{"compound": "cubic V", "space_group": "Im-3m", "method": "GGA-PBE", "DOS near E_F (about ±0.2 eV) [states/eV per atom]": 1.799, "mean Fermi speed [10⁵ m/s]": 3.898}
{"compound": "YScGaN3", "space_group": "P3m1", "system": "-0.75% biaxial strain in the (0001) plane", "method": "GGA-PBEsol", "mean atomic volume [Å³ per atom]": 11}
{"compound": "VTiC", "space_group": "R3m", "system": "on the lattice of ZrTiC", "method": "PW91", "theoretical band gap [eV]": 0.0}
{"compound": "3C-SiC", "space_group": "F-43m", "system": "+1.2% uniaxial strain along [110]", "measured": "unstrained SiC (F-43m): volume = 10.35 Å³/atom (diffraction)", "method": "GFN1-xTB (tight binding)", "mean atomic volume [Å³ per atom]": 11}
{"compound": "Zr2TaSbN4", "space_group": "P-6m2", "method": "GGA-PBEsol", "mean atomic volume [Å³ per atom]": 12}
{"compound": "cubic BN", "space_group": "F-43m", "system": "at 16 GPa", "measured": "BN (zincblende, F-43m) at ambient pressure: thermal conductivity = 7.6 W/(cm K) (298 K)", "method": "PET-OMat-S (machine-learned potential)", "Tr(κ_L)/3 at 300 K [W/(m K)]": 944.5, "Tr(κ_L)/3 at 300 K with zero isotopic mass variance [W/(m K)]": 1887}
{"compound": "MgCN2", "space_group": "R-3m", "system": "-1.2% biaxial strain in the (0001) plane", "method": "GGA-PBEsol", "mean atomic volume [Å³ per atom]": 11}
{"compound": "CrB-type CaSi", "system": "at 2 GPa", "method": "GGA-PBEsol", "largest Ca–ligand distance in the first coordination shell [angstrom]": 3.830, "ΔV/V_0 [%]": -3.248}
{"compound": "tetragonal CdAlGaS₄", "space_group": "I-4", "method": "GGA-PBEsol", "D_calc [g/cm3]": 3.625, "cell length a [angstrom]": 5.528, "mean Al–neighbor distance (4 nearest neighbors) [angstrom]": 2.263}
{"compound": "hexagonal Ti", "space_group": "P6/mmm", "measured": "Ti (P63/mmc): volume = 17.66 Å³/atom (diffraction)", "method": "GGA-PBE", "mean atomic volume [Å³ per atom]": 17}
{"compound": "alpha-cristobalite SiO2", "space_group": "P41212", "measured": "highest zone-centre phonon = 1196 cm⁻¹ (powder, infrared spectroscopy)", "method": "GGA-PBEsol", "remark": "without LO-TO splitting", "highest optical phonon frequency at Γ [cm-1]": 1184}
{"compound": "TiCd", "space_group": "P4/nmm", "system": "+2% biaxial strain in the (001) plane", "method": "rev-vdW-DF2", "DOS near E_F (about ±0.2 eV) [states/eV per atom]": 0.742, "mean Fermi speed [10⁵ m/s]": 3.100, "average of the two in-plane principal stresses (tension taken as positive) [GPa]": 2.399}
{"compound": "rhombohedral AlBAs₂", "space_group": "R3m", "method": "HSE06@PBE", "theoretical minimum direct band gap [eV]": 1.323}
{"compound": "B2 CaPd", "method": "r2SCAN meta-GGA", "λ_ep": 0.138, "300 K electron mean free path [nm]": 24.40}
{"compound": "D022 NbAl₃", "space_group": "I4/mmm", "method": "r2SCAN meta-GGA", "elastic stiffness constant C33 [GPa]": 292.3, "elastic stiffness constant C44 [GPa]": 115.7, "direction-averaged Drude plasma frequency [eV]": 1.598, "Drude ħω_p (ab-plane component) [eV]": 1.563, "ω_p ∥ c [eV]": 1.665, "orientationally averaged ρλ figure of merit [10⁻¹⁶ Ω m²]": 79.50}
{"compound": "InTe-II", "system": "at 2 GPa", "measured": "InTe (Fm-3m) at ambient pressure: volume = 29.22 Å³/atom (diffraction)", "method": "GGA-PBE", "mean atomic volume [Å³ per atom]": 30}